Calculated properties

DFT-HSE06 run on tetragonal Li2SrCaN2 (P-4m2) finished: calculated band-gap energy = 1.69 eV
DFT-HSE06 run on trigonal LiAg5I6 (P3m1) finished: calculated band-gap energy = 2.72 eV
DFT-HSE06 run on rhombohedral LaAl(BO3)2 (R32) finished: calculated band-gap energy = 6.40 eV
DFT-HSE06 run on tetragonal HfZr2O6 (I41/amd) finished: calculated band-gap energy = 5.63 eV
DFT-PBE run on argutite (GeO2) finished: calculated band-gap energy = 1.23 eV [observed: band gap 4.68 eV (rutile, 10 K, optical absorption)]
DFT-HSE06 run on cubic Ba2MgCoO6 (Fm-3m) finished: calculated band-gap energy = 0.08 eV
DFT-HSE06 run on monoclinic CaGaSiN3 (Cc) finished: calculated band-gap energy = 4.81 eV
DFT-HSE06 run on monoclinic KHgClF2 (Pm) finished: calculated band-gap energy = 3.86 eV
DFT-r2SCAN run on monoclinic ThSiN3 (P21/c) finished: calculated band-gap energy = 1.06 eV
DFT-HSE06 run on orthorhombic Ag3PS4 (Pmn21) finished: calculated band-gap energy = 2.33 eV [observed: band gap 2.43 eV (powder, diffuse reflectance)]
DFT-PBE run on K2MnF6 (P63mc) finished: calculated band-gap energy = 2.72 eV
DFT-r2SCAN run on CuCdFe4O8 (Cm) finished: calculated band-gap energy = 0.59 eV